Calculated properties

PBE+U predicts that thallium cobalt iron fluoride (Tl2CoFeF7) (Imma) has a largest spin moment on one atom of 4.410 μB.
r²SCAN predicts that manganese bismuth vanadium oxide (MnBiVO5) (P-1) has a largest spin moment on one atom of 4.500 μB.
PBE+U gives potassium lanthanum manganese oxide (KLaMnO4) (P4/nmm) a largest spin moment on one atom of 3.060 μB.
r²SCAN predicts that Cr1 Nb1 O6 Sn1 Sr1 (F-43m) (remark: not the ground state) has a largest spin moment on one atom of 2.761 μB.
r²SCAN gives LaFeAl2O6 (P4/mmm) a largest spin moment on one atom of 3.944 μB.
PBE+U predicts that Eu2 In2 O2 S3 (C2/m) has a largest spin moment on one atom of 6.710 μB.
r²SCAN gives sodium cobalt tin oxide (Na2CoSn2O6) (Fdd2) a largest spin moment on one atom of 2.630 μB.
PBE+U gives thallium manganese fluoride (Tl3Mn2F7) (I4/mmm) a largest spin moment on one atom of 4.660 μB.
r²SCAN gives cesium nickel oxide (Cs3Ni2O4) (F222) a largest spin moment on one atom of 1.690 μB.
Measurements on BiFeO3 (R3c) find an ordered moment of 3.8 μB (for Fe, approximate). SCAN predicts that rhombohedral BiFeO3 (R3c) has a largest spin moment on one atom of 3.953 μB.
r²SCAN predicts that Li3Cr2MnO6 (P-1) has a largest spin moment on one atom of 3.710 μB.
PBEsol+U predicts that cadmium cobalt fluoride (CdCoF4) (Cmmm) has a largest spin moment on one atom of 2.836 μB.
GGA-PBE predicts that intermetallic Sc3Co2PtSn3 (P-62m) has a largest spin moment on one atom of 0.520 μB.
As measured, MnNi3 (Pm-3m) has an ordered moment of 3.2 μB (for Mn, ordered alloy). GGA-PBE predicts that intermetallic MnNi3 (P4/mmm) has a largest spin moment on one atom of 2.912 μB.
PBE+U predicts that LiMnCrF6 (P42nm) has a largest spin moment on one atom of 4.680 μB.
HSE gives calcium titanium ruthenium oxide (Ca2TiRuO6) (Pmm2) (remark: doubtful) a largest spin moment on one atom of 1.426 μB.
In experiments on SrRuO3 (Pnma), the ordered moment is 1.4 μB (for Ru, neutron powder diffraction). GGA-PBE predicts that cubic perovskite SRO (remark: doubtful) has a largest spin moment on one atom of 0.913 μB.
GGA-PBE gives Mn2SeTe (P-6m2) (+0.5% biaxial strain in the (11-20) plane) a largest spin moment on one atom of 3.897 μB, an energy relative to the unstrained cell of 0.122 meV/atom and a mean in-plane stress, positive in tension of 0.476 GPa.
HSE predicts that HfMoN2F2 (P-4m2) (on the lattice of HfZrN2F2) has a largest spin moment on one atom of 1.821 μB.
PBE+U gives vanadium iron zinc oxide (VFe8Zn3O16) (P-4m2) a largest spin moment on one atom of 4.300 μB.
PBE+U gives Sr2BiCrO5 (Ima2) a largest spin moment on one atom of 2.990 μB.
DFT-LDA gives intermetallic CoAg2Al (P3m1) (remark: doubtful) a largest spin moment on one atom of 1.162 μB.
Experimentally, LaFeO3 (Pnma) has an ordered moment of 4.6 μB (for Fe). PBEsol+U gives cubic perovskite lanthanum ferrite a largest spin moment on one atom of 4.357 μB.
PBE+U gives InFeF6 (P42nm) a largest spin moment on one atom of 4.440 μB.
As measured, Pb2CoTeO6 (P21/c) has an ordered moment of 2.43 μB (for Co, at 5 K, by neutron diffraction, on a powder). r²SCAN predicts that Pb2CoTeO6 (P21/c) has a largest spin moment on one atom of 2.680 μB.
GGA-PBEsol gives copper chromium titanium sulfide (CuCrTiS4) (Ima2) a largest spin moment on one atom of 2.518 μB.
r²SCAN gives Ca5Cr5O14 (P-3m1) a largest spin moment on one atom of 2.700 μB.
In the lab, unstrained KNiF3 (perovskite, Pm-3m) shows an ordered moment of 1.9 μB (for Ni, neutron diffraction). mBJ gives cubic perovskite KNiF3 (Pm-3m) (+2.4% uniaxial strain along [110]) a largest spin moment on one atom of 1.854 μB.
r2SCAN+rVV10 gives an isolated sheet of cerium tritelluride (CeTe3) (strained -1% along both in-plane axes) a largest spin moment on one atom of 0.843 μB.
PBE+U gives BaEuSi4 (Pnma) a largest spin moment on one atom of 6.730 μB.
r²SCAN predicts that F3 Fe1 O9 V5 (Amm2) has a largest spin moment on one atom of 4.110 μB.
Measurements on Ni (Fm-3m) find an ordered moment of 0.62 μB (for Ni, neutron scattering). GGA-PBE gives nickel (Ni) (Fm-3m) (antiferromagnetic order between adjacent (111) planes) a largest spin moment on one atom of 0.273 μB and an energy relative to the ferromagnetic start of 53.92 meV per Ni atom.